Formula, Symmetry, Case, observed, Functional, Result
CdLaYAl, F-43m, -, -, AM05, density of states within about 0.2 eV of the Fermi level 0.853 states/eV per atom; mean Fermi velocity 2.791 10⁵ m/s
Fe3Ge, Pm-3m, biaxially strained by +0.8% in the (001) plane, "unstrained Fe3Ge (Pm-3m): ordered moment 2.2 μB (for Fe, by magnetisation measurements)", LDA+SOC, "density of states within about 0.2 eV of the Fermi level 0.952 states/eV per atom; largest spin moment on one atom 2.147 μB; largest orbital moment on one atom, in size 0.066 μB"
L12-ordered CoPd3, -, -, "CoPd3 (phase not stated): ordered moment 2 μB (for Co, neutron diffraction)", HSEsol, density of states within about 0.2 eV of the Fermi level 0.555 states/eV per atom; spin polarisation near the Fermi level -68.16 %; largest spin moment on one atom 2.564 μB
Ti6Ga2C, P4/mmm, -, -, LAK, density of states within about 0.2 eV of the Fermi level 0.925 states/eV per atom
FeTaCSe2, P3m1, -, -, LDA, density of states within about 0.2 eV of the Fermi level 0.426 states/eV per atom
Sc2In2S, R-3m, uniaxially strained by -1.5% along [11-20], -, HSE06, "density of states within about 0.2 eV of the Fermi level 0.491 states/eV per atom; energy relative to the unstrained cell 1.421 meV/atom; uniaxial stress, positive in tension -1.310 GPa"
MgIrGa, I4mm, -, -, r²SCAN, density of states within about 0.2 eV of the Fermi level 0.355 states/eV per atom; mean Fermi velocity 3.365 10⁵ m/s
BaZn3Al4, P4/mmm, -, -, HSEsol, density of states within about 0.2 eV of the Fermi level 0.335 states/eV per atom